DD-RSH-CAM with spin-orbit coupling predicts that Tl3PS4 (thallium tetrathiophosphate) [#62] (structure from r2SCAN with the rVV10 vdW correction) has a calculated minimum vertical gap between the valence and conduction bands of 2.73 eV. Measurements on Tl3PS4 (Pnma) find a band gap of 2.0 eV (from S K emission and absorption edges, error 0.2 eV, X-ray emission and absorption).

PBE0 predicts that CaZnOS (calcium zinc oxysulfide) [#186] has a volume of 17.4 Å³ per atom.

LDA predicts that gamma-copper(I) iodide [#216] has a transverse optical phonon frequency at the Γ point of 155 cm⁻¹. As measured, it has a zone-centre TO phonon of 124 cm⁻¹ (zincblende).

HSEsol gives KEuGeS4 [P21] a Eu spin magnetic moment m_s of 6.13 μB.

PBEsol with ACBN0's U's gives rhombohedral bismuth telluride [#166] (structure from r2SCAN with the rVV10 vdW correction) a calculated VBM–CBM gap of 0.82 eV. In the lab, it shows a band gap of 0.13 eV (rhombohedral tetradymite, earlier experiments).

PBEsol predicts that chalcopyrite silver gallium sulfide has an elastic constant C33 of 85.4 GPa, an elastic constant C44 of 27.0 GPa and an elastic constant C66 of 35.8 GPa. As measured, AgGaS2 (I-42d) has a C33 of 75.8 GPa (chalcopyrite, Brillouin scattering), a C44 of 24.1 GPa (tetragonal, single crystal, 298 K) and a C66 of 31.4 GPa (average of published measurements).

r2SCAN+rVV10 gives rock-salt lithium bromide an energy of cohesion of 3.29 eV/atom. Experiment gives LiBr (Fm-3m) a cohesive energy of 622.48 kJ/mol (standard enthalpy of atomisation at 298 K).

r2SCAN+rVV10 predicts that ZnCr2O4 [Fd-3m] (remark: with HSE06's ε∞) has a maximum Gamma-point phonon wavenumber with the LO-TO correction of 723 cm⁻¹.